Calculated properties

[rev-vdW-DF2] trigonal Ge2Sc2Te5 [P3m1]: cell volume per atom = 29 Å³/atom
[PET-OMat-S (machine-learned potential)] orthorhombic ordered Hf0.25Zr0.75O2 [Amm2], +0.5% biaxial strain parallel to (010): cell volume per atom = 12 Å³/atom
[PET-OMat-S (machine-learned potential)] Li2Br3 [R-3c], at 6 GPa: cell volume per atom = 20 Å³/atom
[PBEsol] cubic Ca2H6Os [Fm-3m], +1% biaxial strain parallel to (110): strain energy Es = 0.442 meV atom⁻¹, mean biaxial stress (tension positive) = 1.317 GPa
[PET-MAD-S 1.6 (machine-learned potential)] tetragonal CCd2K4S2 [P4/mmm]: E_f = -0.1 eV/atom
[PET-MAD-S 1.6+D3(BJ) (machine-learned potential)] BaZn2F6 [P-3m1]: lowest optical-branch frequency at the BZ center (negative for an imaginary mode) = -141.0 cm^-1
[LDA] SnSiS2Te2 [Pm]: E_f = -0.2 eV/atom
[rev-vdW-DF2] tetragonal ordered CrSe0.5Te0.5 [P4mm], keeping the Mn2SeTe lattice: magnetic moment per atom = 0.2 μ_B/atom
[PBEsol+D3] CaCdBr4 [C2/m]: E_f = -1.9 eV/atom
[PBE0@PBE] orthorhombic N4Si2Sn [Imma]: calculated electronic band gap = 3.7 eV
[PBEsol] Zr3N2 [R-3m]: DOS near EF (about ±0.2 eV) = 0.535 states/eV per atom
[SevenNet-l3i5 (machine-learned potential)] Sn2CGe [P3m1]: E_f = 0.6 eV/atom
[r2SCAN+D3(BJ)] hexagonal BiTeCl (bismuth telluride chloride) [P63mc], uniaxial strain ε = +0.75% along [0001]: length of lattice vector a = 4.257 Å, unit cell dimension c = 12.73 Å, D_calc = 6.184 g/cm³, mean nearest-neighbour distance = 2.987 Å, shortest Bi nearest-neighbour distance = 2.974 Å, maximum first-shell Bi–neighbour separation r_max = 3.013 Å; vs experimental value: BiTeCl (hexagonal layered low-pressure phase, P63mc): a = 4.245, c = 12.399 Å (single crystal, single-crystal XRD)
[r2SCAN] InMgBiH6 [P3m1]: calculated electronic band gap = 0.7 eV
[HSE06] GeSSe, freestanding sheet (remark: doubtful): electron affinity = 5.8 eV
[PBEsol] HfCrN2 [P4/mmm]: DOS near EF (about ±0.2 eV) = 0.333 states/eV per atom, mean magnitude of the group velocity on the Fermi surface = 6.072 10⁵ m/s, spin polarisation near the Fermi level = 11.65 %, maximum atom-resolved spin moment = 2.641 μB
[PBE] orthorhombic CrNdSb3 [Pbcm]: length of lattice vector a = 13.12 Å, lattice parameter b = 6.239 Å, unit cell dimension c = 6.141 Å
[LDA] rhombohedral ordered Ga0.6Al0.4P [R3m] (remark: doubtful: it includes the strain energy of another functional's geometry): E_f = -0.5 eV/atom
[PBEsol] cubic AgGaH6K2 [Fm-3m], external pressure of 6 GPa: DOS near EF (about ±0.2 eV) = 0.091 states/eV per atom
[PBE+D3(BJ)] trigonal HfSSe [P3m1]: directionally averaged hole effective mass (harmonic mean) = 0.288 m_e
[r2SCAN+rVV10] TiCrN2 [P4/mmm], +2.4% biaxial strain in the (110) plane: magnetic moment per atom = 0.6 μ_B/atom
[MACE-MPA-0 (machine-learned potential)] rhombohedral BiS3Sb [R3m]: cell volume per atom = 25 Å³/atom
[SevenNet-l3i5 (machine-learned potential)] trigonal ordered ScIn0.5Ga0.5O3 [P-3m1]: lowest optical-branch frequency at the BZ center (negative for an imaginary mode) = 59.59 cm^-1
[PBEsol] monoclinic N6TiZr5 [C2/m], ε = +4.5% along [001], all other strain components zero: DOS near EF (about ±0.4 eV) = 0.374 states/eV per atom, strain energy Es = 30.42 meV atom⁻¹, σ_uniaxial (tensile > 0) = 18.34 GPa